Computed values

MACE-MPA-0 (machine-learned potential) run on YNbO₄ (yttrium niobate) (space group #26) finished: volume = 12.8 Å³ per atom [expt.: YNbO4 (C2/c): volume 12.36 Å³/atom (diffraction)]
GFN1-xTB (tight binding) run on cubic gallium arsenide finished: volume = 24.1 Å³ per atom [expt.: volume 22.59 Å³/atom (diffraction)]
GGA-PBE run on TiPt2CoSi4 (space group Pm), -1.5% uniaxial strain along [010] finished: volume = 14.6 Å³ per atom
PW91 run on ordered W₀.₅Mo₀.₅O₃ (space group #99) finished: volume = 14.5 Å³ per atom
RPBE run on NaCl-type tin monosulfide finished: volume = 25.7 Å³ per atom [expt.: volume 24.39 Å³/atom (diffraction)]
MACE-MPA-0 (machine-learned potential) run on Pd₂GeSi₂ (space group #139) (remark: doubtful: it relaxed to a cell whose proportions differ from the given one's by over 8%) finished: volume = 16.6 Å³ per atom
r²SCAN run on TiZn (space group #221), P = 9 GPa finished: volume = 14.3 Å³ per atom
LDA run on MgTi₄O₈ (space group #166), biaxially strained by +1% in the (0001) plane finished: volume = 10.9 Å³ per atom